Simulation summary

Within PBE+D3(BJ), Ta2O5 [P21/m] is found to have an average volume per atom of 12.6 Å³ per atom. Experiment gives Ta2O5 (Pmmm) a volume of 12.73 Å³/atom (diffraction). Within SCAN, cubic PtCu2 [Fm-3m] (fixed PtAl2 cell) (remark: doubtful) is found to have a density of electronic states g(E) within roughly 0.2 eV on either side of the Fermi level of 0.438 states/eV per atom.